Calculated properties

| crystal | space group | case | theory | remark | result | measured |
|---|---|---|---|---|---|---|
| Ca2NI | P63/mmc | +3% biaxial strain parallel to (10-10) | r²SCAN+D3(BJ)-ATM | - | lowest Γ-point phonon frequency excluding acoustic modes (imaginary reported as negative) 46.90 cm-1; average ε_∞ 5.099; long-wavelength refractive index n_∞ averaged over polarisation directions 2.258 | - |
| AgCu2AsTe4 | I-42m | - | r²SCAN | - | lowest Γ-point phonon frequency excluding acoustic modes (imaginary reported as negative) 36.13 cm-1; directionally averaged lattice thermal conductivity κ_L at room temperature 2.832 W/(m·K); lattice thermal conductivity κ_⊥ (normal to c) at room temperature 3.072 W/(m·K); lattice thermal conductivity parallel to c (300 K) 2.353 W/(m·K); isotropic average of the lattice thermal conductivity tensor at room temperature in the absence of isotopic disorder 2.852 W/(m·K) | - |
| chalcopyrite CuAlTe2 | - | -1.6% biaxial strain parallel to (001) | r²SCAN | - | lowest Γ-point phonon frequency excluding acoustic modes (imaginary reported as negative) 60.66 cm-1 | - |
| CdO | Fm-3m | +2.4% biaxial strain parallel to (001) | PBEsol | - | lowest Γ-point phonon frequency excluding acoustic modes (imaginary reported as negative) 191.1 cm-1 | - |
| MnCd3O4 | Pmmm | - | PBEsol | not the ground state | lowest Γ-point phonon frequency excluding acoustic modes (imaginary reported as negative) -79.28 cm-1 | - |
| TaTiSi | I4/mmm | - | PBEsol | - | lowest Γ-point phonon frequency excluding acoustic modes (imaginary reported as negative) 101.3 cm-1 | - |
| VPbO2 | R-3m | +2% uniaxial strain along [11-20] | r²SCAN | doubtful: the cells may be in different spin or electronic states, so their differences needn't come from the stated change | lowest Γ-point phonon frequency excluding acoustic modes (imaginary reported as negative) -487.9 cm-1 | - |
| NaLuSb2O6 | R3 | on the lattice of NaLuBi2O6 | PBEsol | - | lowest Γ-point phonon frequency excluding acoustic modes (imaginary reported as negative) 97.40 cm-1; average ε_∞ 5.208; long-wavelength refractive index n_∞ averaged over polarisation directions 2.282; birefringence (n_e − n_o) 0.069 | - |
| TaNb5S6 | P-31m | - | r²SCAN | - | lowest Γ-point phonon frequency excluding acoustic modes (imaginary reported as negative) 89.78 cm-1 | - |
| La2O3 | R-3c | - | PET-OMAD-S (machine-learned potential) | - | lowest Γ-point phonon frequency excluding acoustic modes (imaginary reported as negative) 99.29 cm-1 | - |
| Ni3Co | Pm-3m | on the lattice of Ni3Sn | HSE06 | doubtful: the run may have ended in a false, metastable or unconverged electronic or spin state | lowest Γ-point phonon frequency excluding acoustic modes (imaginary reported as negative) 164.0 cm-1 | - |
| RbNa2H3 | Immm | - | HSE06 | - | lowest Γ-point phonon frequency excluding acoustic modes (imaginary reported as negative) 73.68 cm-1 | - |
| KCdF2Br | P4/mmm | - | PET-MAD-S 1.6 (machine-learned potential) | - | lowest Γ-point phonon frequency excluding acoustic modes (imaginary reported as negative) -109.2 cm-1 | - |
| HfTiRuN3 | I4mm | - | MACE-MPA-0 (machine-learned potential) | - | lowest Γ-point phonon frequency excluding acoustic modes (imaginary reported as negative) -215.8 cm-1 | - |
| NbWSSe3 | P3m1 | +1.6% biaxial strain parallel to (0001) | r²SCAN+D3(BJ) | - | lowest Γ-point phonon frequency excluding acoustic modes (imaginary reported as negative) 22.23 cm-1 | - |
| ThNI | P4/nmm | - | rVV10 | - | lowest Γ-point phonon frequency excluding acoustic modes (imaginary reported as negative) 58.53 cm-1 | - |
| In2BNP2 | Cm | uniaxial strain ε = -2.25% along [001] | HSE06 | - | lowest Γ-point phonon frequency excluding acoustic modes (imaginary reported as negative) 83.64 cm-1 | - |
| NbRu2 | I4/mmm | - | PET-OMat-S (machine-learned potential) | - | lowest Γ-point phonon frequency excluding acoustic modes (imaginary reported as negative) 82.11 cm-1 | - |
| In2GaF5 | I4mm | uniaxial strain ε = +1% along [110] | r²SCAN+rVV10 | - | lowest Γ-point phonon frequency excluding acoustic modes (imaginary reported as negative) 49.36 cm-1 | - |
| LuTaP2 | P63/mmc | - | r²SCAN | - | lowest Γ-point phonon frequency excluding acoustic modes (imaginary reported as negative) 71.53 cm-1 | - |
| Cu4Hg2SiGeS8 | Pm | uniaxial strain ε = +1% along [100] | r²SCAN | - | lowest Γ-point phonon frequency excluding acoustic modes (imaginary reported as negative) 33.58 cm-1 | - |
| LuTaN2O | Ima2 | on the lattice of LaTaN2O | PBEsol | - | lowest Γ-point phonon frequency excluding acoustic modes (imaginary reported as negative) 58.40 cm-1; average ε_∞ 9.257; long-wavelength refractive index n_∞ averaged over polarisation directions 3.043 | - |
| HfSnO4 | C2/c | +1.5% biaxial strain in the (100) plane, other dimensions held | PBEsol | - | lowest Γ-point phonon frequency excluding acoustic modes (imaginary reported as negative) 97.99 cm-1; average ε_∞ 5.088; long-wavelength refractive index n_∞ averaged over polarisation directions 2.256 | - |
| 2H-WSe2 | P63/mmc | +1.5% uniaxial strain along [11-20] | r²SCAN+D3(BJ) | - | lowest Γ-point phonon frequency excluding acoustic modes (imaginary reported as negative) 22.07 cm-1; directionally averaged lattice thermal conductivity κ_L at room temperature 38.16 W/(m·K); lattice thermal conductivity κ_⊥ (normal to c) at room temperature 55.98 W/(m·K); lattice thermal conductivity parallel to c (300 K) 2.530 W/(m·K); isotropic average of the lattice thermal conductivity tensor at room temperature in the absence of isotopic disorder 41.07 W/(m·K) | unstrained WSe2 (P63/mmc): thermal conductivity = 40 W/(m K) (in the basal plane, 295 K, time-domain thermoreflectance), thermal conductivity = 2 W/(m K) (along c, bulk) |